MnNi6AlH (space group F-43m) was studied in DFT (PBE), where its theoretical VBM–CBM gap equals 0.00 eV.

TlLuP2O8 (space group C2/m) was studied in hybrid DFT (HSE06), where its theoretical VBM–CBM gap equals 3.99 eV.

Within DD-r²SCANH with spin-orbit coupling, NiRb2Cl6 (space group Fm-3m) is found to have a theoretical VBM–CBM gap of 2.40 eV.

PdLi2O3 (space group C2/m) was studied in G0W0 with spin-orbit coupling, where its theoretical VBM–CBM gap equals 3.14 eV. Experiment gives PdLi2O3 (C2/m) a band gap of 2.29 eV (UV-vis diffuse reflectance).